Simulation summary

PBEsol run on KNaNb2O6 [R3m] (remark: doubtful) finished: electron effective mass m* = 0.81 m_0
GFN1-xTB (tight binding) run on Ge3C [P3m1, #156] finished: B0 = 95 GPa
Stillinger-Weber (force field) run on wurtzite HgTe [P63mc] finished: average volume per atom = 33.7 A^3/atom [observed: HgTe (F-43m): volume 33.85 Å³/atom (diffraction)]
TPSS run on Nb2NAsO [P2/m, #10] finished: theoretical band gap Eg = 0.00 eV
PBE run on RuCo2Ni2Si10 [R-3m, #166], +1% biaxial strain in the (0001) plane finished: average volume per atom = 13.6 A^3/atom
WC run on RuFe2Pt [P4/mmm, #123] finished: total magnetic moment per atom = 0.00 μB per atom
PBEsol run on WGeSi [I4mm, #107], +2.25% biaxial strain in the (100) plane finished: N(E) within ~0.2 eV of EF = 0.234 states/eV per atom, average vF = 4.628 10⁵ m/s, E(ε) − E(0) = 19.39 meV per atom, average in-plane stress (tensile positive) = 9.170 GPa
HSE06@PBE run on CdP2 [I4122] finished: theoretical min. direct gap = 2.128 eV [observed: CdP2 (P43212): band gap 2.02 eV (single crystal, 293 K)]
PW91 run on Sb2SeTe2, 2D sheet finished: harmonic mean of the directional hole effective masses = 0.232 m_0
PW91 run on YAlO3 perovskite (remark: doubtful: it includes the strain energy of another functional's geometry) finished: relative energy vs. the Pm-3m polymorph = -133.0 meV per atom
PET-OMat-S (machine-learned potential) run on AgCu5AlSn [R3m, #160] finished: average volume per atom = 14.5 A^3/atom
LDA run on tetragonal CsAuI3 [I4/mmm, #139] finished: average volume per atom = 35.8 A^3/atom [observed: volume 41.49 Å³/atom (297 K, diffraction)]
rev-vdW-DF2 run on FeTaTe4 [P2/m, #10] finished: average volume per atom = 25.7 A^3/atom
revTPSS run on HfTa2Nb2N5 [I4mm, #107], -0.8% biaxial strain in the (001) plane (remark: doubtful) finished: N(E) within ~0.2 eV of EF = 0.336 states/eV per atom
r2SCAN run on AgIn [P-3m1, #164], +2% biaxial strain in the (0001) plane finished: theoretical band gap Eg = 0.00 eV
LDA run on Ru2FeSi [Fm-3m, #225] (remark: doubtful) finished: N(E) within ~0.2 eV of EF = 0.896 states/eV per atom
WC run on Bi3SbTe6, 2D sheet, +2.4% biaxial strain in its plane finished: theoretical band gap Eg = 0.62 eV
r2SCAN run on RbNbF3 [Pm-3m, #221], at 12 GPa finished: N(E) within ~0.2 eV of EF = 0.968 states/eV per atom
revPBE run on ordered Ta0.4Nb0.6C [Immm, #71], +1.5% uniaxial strain along [100], other dimensions held finished: N(E) within ~0.2 eV of EF = 0.362 states/eV per atom, E(ε) − E(0) = 4.684 meV per atom, applied uniaxial stress (σ > 0 for tension) = 8.267 GPa
PBEsol run on Mo2RhPt [Pmm2, #25], -0.8% biaxial strain in the (100) plane finished: N(E) within ~0.2 eV of EF = 0.837 states/eV per atom, E(ε) − E(0) = 2.154 meV per atom, average in-plane stress (tensile positive) = -2.994 GPa
LDA run on HfO [Fm-3m, #225] finished: N(E) within ~0.2 eV of EF = 0.467 states/eV per atom, average vF = 7.494 10⁵ m/s
PBE run on 2H-CuGaO2 finished: wavenumber of the lowest-lying optical phonon at the Brillouin zone centre (negative if imaginary) = 44.30 cm^-1
PET-OMat-S (machine-learned potential) run on ordered Ta0.5Nb0.5As0.5P0.5 [Imm2, #44], -1% uniaxial strain along [100] finished: E(ε) − E(0) = 1.184 meV per atom, applied uniaxial stress (σ > 0 for tension) = -2.152 GPa
PET-MAD-S 1.6 (machine-learned potential) run on TaVO5 [I4mm, #107] finished: wavenumber of the lowest-lying optical phonon at the Brillouin zone centre (negative if imaginary) = -200.8 cm^-1